compound & symmetry & system & functional & remark & result & measured \\
\hline
rhombohedral Cu$_{3}$Si$_{2}$ & R$\bar{3}$m & - & r2SCAN+D4 & - & formation energy from the elements 0.10 eV/atom & - \\
orthorhombic Si$_{2}$GeSn & Pmm2 & neutral tin vacancy defect (next to 2 Ge and 2 Sn), supercell size: 32 atoms, reference: pure elements & GGA-PBEsol & - & E$_{form}$ 0.44 eV & - \\
hexagonal Mo$_{2}$S$_{3}$Se & P$\bar{6}$m2 & - & HSE & - & computed maximum gap around the Fermi energy 1.322 eV; computed HOMO-LUMO energy gap ΔE$_{HL}$ 1.322 eV & Mo2S3Se (alloy, P63/mmc): optical gap = 1.79 eV (1 layer, photoluminescence) \\
rhombohedral GeSbTe$_{3}$ & R3m & 2D slab, 1 layer thick & r2SCAN+rVV10 & - & formation energy from the elements 0.00 eV/atom & - \\
HfPdSi2 & Pmc21 & - & PET-OMAD-S (machine-learned potential) & without LO-TO splitting & maximum zone-center phonon frequency (no LO-TO splitting) 352 1/cm & - \\
monoclinic In$_{3}$Ga$_{3}$P$_{2}$Sb$_{4}$ & Cm & neutral antimony on the gallium site (next to 2 P and 2 Sb), simulation box of 36 atoms & vdW-DF2 & - & near-Fermi-level density of states (DOS, window half-width ≈ 0.4 eV) 0.134 states/eV per atom & - \\
Pd2Si & P31m & Ga substituting for Si (site 2 of 2), 1 in 9 & vdW-DF-C09 & - & near-Fermi-level density of states (DOS, window half-width ≈ 0.4 eV) 0.256 states/eV per atom & - \\
monoclinic Cu$_{8}$In$_{6}$Sn$_{6}$BiSb$_{3}$ & Pm & - & r²SCAN & - & near-Fermi-level density of states (DOS, window half-width ≈ 0.4 eV) 0.350 states/eV per atom; formation energy referenced to the R3m phases of Cu$_{4}$In$_{3}$Sn$_{3}$Sb$_{2}$ and Cu$_{4}$In$_{3}$Sn$_{3}$Bi$_{2}$ 1.556 meV per atom & - \\
tetragonal TaTi$_{4}$C$_{5}$ & I4/m & neutral carbon vacancy defect (next to 1 Ta and 5 Ti), supercell size: 30 atoms, reference: pure elements & PET-OMAD-S (machine-learned potential) & - & E$_{form}$ 0.94 eV & - \\
CsCl-type RuSi & Pm-3m & V substituting for Ru, 1 in 16 & PET-OMAD-S (machine-learned potential) & - & substitution energy 1.06 eV & - \\
trigonal Mo$_{2}$V$_{2}$S$_{5}$Te$_{3}$ & P3m1 & iodine incorporated on the tellurium sublattice (site 1 of 3), substitution level 1/9 & r2SCAN+rVV10 & - & lattice parameter a 3.327 Å; c-axis length 25.66 Å; avg. dopant–NN distance (3 neighbors) 2.744 Å; relative change in mean atomic volume -0.171 % & - \\
ScSbSe2Te & Cm & sheet, 1 layer & HISS+SOC & doubtful & ionization potential (IP) 5.16 eV & - \\
NaLiPbGeCl6 & R3 & - & PET-OMAD-S (machine-learned potential) & - & modulus of rigidity (Hill average) 6.21 GPa; E$_{VRH}$ 16.22 GPa; second-order elastic constant C$_{11}$ 23.96 GPa; second-order elastic constant C$_{12}$ 13.26 GPa; second-order elastic constant C$_{13}$ 8.97 GPa; second-order elastic constant C$_{33}$ 17.60 GPa & - \\
tetragonal UBiTe & P4/nmm & - & HSE & - & total magnetic moment per atom 0.96 Bohr magnetons per atom & saturation moment per atom = 0.7333 μB (single crystal, along c, 2 K, VSM magnetisation against field) \\
SrP3 & C2/m & As substituting for P (site 2 of 4), 1 in 24 & r2SCAN+SOC & - & substitution energy 0.23 eV & - \\
GdBiSO2 & Cm & - & GGA-PBEsol & doubtful: the cell and its end members may not have kept one structure & formation energy referenced to the Cm phases of GdBiO$_{3}$ and GdBiS$_{3}$ 95.56 meV per atom & - \\
rhombohedral MoPd$_{3}$Se$_{8}$ & R$\bar{3}$ & - & HSE & doubtful: a missing or small moment may come from starting with too little spin, or none & formation energy from the elements -0.29 eV/atom & - \\
WAl4 & Cm & Sn substituting for Al (site 2 of 7), 1 in 24 & MACE-MPA-0 (machine-learned potential) & - & substitution energy 1.06 eV & - \\
monoclinic Na$_{3}$Ag$_{2}$AuC$_{6}$ & C2/m & - & r²SCAN & - & volume per atom 18.2 Å^3/atom & - \\
monoclinic Sn$_{3}$ZnO$_{4}$ & Pm & - & rVV10 & - & hole eff. mass (directional harmonic avg.) 0.631 mₑ; modulus of rigidity (Hill average) 14.03 GPa; E$_{VRH}$ 35.82 GPa; ν$_{H}$ 0.277 & - \\
tetragonal RbLiZnO$_{2}$ & I$\bar{4}$m2 & cadmium incorporated on the lithium sublattice, substitution level 1/5 & HSE & doubtful: it includes the strain energy of another functional's geometry & substitution energy 4.71 eV & - \\
orthorhombic Cr$_{2}$Pd$_{3}$Pt$_{3}$ & Fmmm & - & PBEsol+DMFT & - & maximum long-time d-shell magnetic moment in the paramagnetic phase 3.645 Bohr magnetons; maximum instantaneous local moment of a d shell 3.861 Bohr magnetons & - \\
rhombohedral Co$_{3}$Pd$_{3}$Ni & R3m & - & r²SCAN & - & total magnetic moment per atom 1.11 Bohr magnetons per atom & - \\
Mg2ScTaO6 & R3 & Ti substituting for Sc, 1 in 4 & GGA-PBEsol & doubtful & substitution energy 2.21 eV & - \\
tetragonal V$_{4}$SiSb$_{2}$ & I4/mcm & (1 0 1) facet, 6.3-Å-thick slab & HSE & - & electron work function 4.19 eV & - \\
orthorhombic Hf$_{3}$ZrNi$_{4}$Au$_{2}$ & Amm2 & - & PET-OMat-S (machine-learned potential) & - & modulus of rigidity (Hill average) 60.77 GPa; E$_{VRH}$ 161.8 GPa; highest Γ-point phonon frequency of the simulation cell 256.7 1/cm; formation energy referenced to the P4/mbm phases of Hf$_{2}$Ni$_{2}$Au and Zr$_{2}$Ni$_{2}$Au 1.225 meV per atom; ν$_{H}$ 0.331; aggregate compressional wave velocity V$_{P}$ 4.326 km/s & - \\
orthorhombic Fe$_{2}$Co$_{5}$Si & Pbam & - & r²SCAN & - & formation energy from the elements -0.19 eV/atom & - \\
cubic ScAuCuGa & F$\bar{4}$3m & (1 1 0) facet, 8.9-Å-thick slab & GGA-PBEsol & - & near-Fermi-level density of states (DOS, window half-width ≈ 0.2 eV) 0.470 states/eV per atom & - \\
cubic RuRhAlSi & F$\bar{4}$3m & neutral aluminum on the silicon site, supercell size: 32 atoms, reference: pure elements & HSE & doubtful: it includes the strain energy of another functional's geometry & E$_{form}$ -1.45 eV & - \\
tetragonal Fr$_{4}$OCl$_{2}$ & I4/mmm & phosphorus incorporated on the oxygen sublattice, substitution level 1/5 & r2SCAN+D3(BJ) & doubtful: the moment doesn't fit the electron count, so bands are partly filled on this k-mesh & net spin magnetisation per cell 1.25 Bohr magnetons; largest single-site spin moment (m$_{max}$) 0.759 Bohr magnetons & - \\
K2MgH4 & I4/mmm & (001) surface, 6.7 Å film & PBEsol+D3 & doubtful: it includes the strain energy of another functional's geometry & surface energy σ 0.24 J/m² & - \\
FeCo2 & C2/m & (001) surface, 4.0 Å film & HISS & doubtful & electron work function 4.24 eV & - \\